| formula | space group | system | method | remark | magnetic moment per atom [μB per atom] | experiment |
|---|---|---|---|---|---|---|
| MnBaGe | P4/nmm | -1% (100) biaxial strain | DFT-r2SCAN | - | 1.36 | - |
| Fe3Al | Fm-3m | - | MVS | - | 1.85 | saturation moment per atom = 1.3 μB |
| Ca2CoPt3 | R-3m | - | DFT-HSE06 | not the ground state | 0.32 | - |
| NiCu2Ir2 | R-3m | - | DFT-r2SCAN | - | 0.11 | - |
| PtMnF6 | R-3 | - | LDA+U | - | 0.00 | - |
| AgTi3Mg2 | P4/mmm | - | PBEsol+SOC | - | 0.23 | - |
| oxygen (O) | P4_2/mnm | at p = 4.5 GPa | DFT (LDA) | - | 0.94 | - |
| Ta3Ti2CN4 | P-6m2 | - | DFT-PBEsol | - | 0.04 | - |
| Heusler Co2TiGe | - | +2% (110) biaxial strain | vdW-DF-cx | - | 0.43 | unstrained Co2TiGe (Fm-3m): saturation moment per atom = 0.4975 μB (polycrystal, 2 K, SQUID-VSM saturation magnetization) |
| Ga3Al3Ru2Mn4 | I4/mmm | - | r2SCAN+rVV10 | - | 1.05 | - |
| MnSiO3 | R-3 | -0.8% biaxial strain in the (0001) plane | PBEsol+U | - | 0.00 | - |
| IrMn | Cmmm | - | DFT (LDA) | not the ground state | 0.47 | - |
| IrBaSiO6 | P312 | under uniaxial strain of +2% in the [11-20] direction | r2SCAN+rVV10 | - | 0.32 | - |
| CuNiCoTa | Pmmm | keeping the TaRuNiCu lattice | mBEEF | - | 0.17 | - |
| RuCaO4 | I4_1/a | +0.5% (001) biaxial strain | optB88-vdW | - | 0.00 | - |
| CoRhRu2 | P2/m | keeping the Ru2RhPt lattice | DFT-r2SCAN | - | 1.09 | - |
| Mn5Ir | C2/m | - | vdW-DF-cx | not the ground state | 0.18 | - |
| Ni2PdCo | R3m | - | DFT-PBEsol | - | 0.86 | - |
| Pt3V | Pm-3m | under uniaxial strain of +3% in the [001] direction | r2SCAN+SOC | - | 0.35 | unstrained Pt3V (Cu3Au type, Pm-3m): saturation moment per atom = 0.0253 μB (atomically ordered) |
| Cu3Ti5 | P-4m2 | - | WC | - | 0.14 | - |
| ZnCo4Sc | F-43m | under uniaxial strain of +4.5% in the [111] direction | DFT (LDA) | - | 0.71 | - |
| MnCs2F2Cl4 | I4/mmm | - | PBEsol+U | - | 0.33 | - |
| SnVS2Se2 | P-3m1 | (0001)-plane biaxial strain: +2%, cell clamped out of plane | DFT (LDA) | - | 0.17 | - |
| Mn2Fr2BrCl5 | Amm2 | - | AM05+U | not the ground state | 1.00 | - |
| SnCoLiNaO4 | P2/m | - | DFT-HSE06 | - | 0.38 | - |
| InCoMn2 | F-43m | -1% (111) biaxial strain | DFT-r2SCAN | not the ground state | 2.07 | unstrained InCoMn2 (F-43m): saturation moment per atom = 0.475 μB (polycrystal, 5 K, SQUID) |
| Pt3NiCo2Fe2 | Fmmm | - | DFT-PBEsol | - | 1.38 | - |
| Co3Al2Ge | Cmmm | - | r2SCAN+rVV10 | - | 0.27 | - |
| CoMn2Ge | F-43m | sheared by +1.5% between the [110] and [001] axes | DFT-r2SCAN | doubtful: the run may have ended in a false, metastable or unconverged electronic or spin state | 2.23 | unstrained CoMn2Ge (F-43m): saturation moment per atom = 0.7475 μB (polycrystal, 5 K, SQUID) |
| CrAlF6 | R-3 | - | AK13 | - | 0.38 | - |
| W2VS4 | C2/m | - | WC | - | 0.39 | - |
| Zn3V | Cmcm | - | vdW-DF-cx | - | 0.17 | - |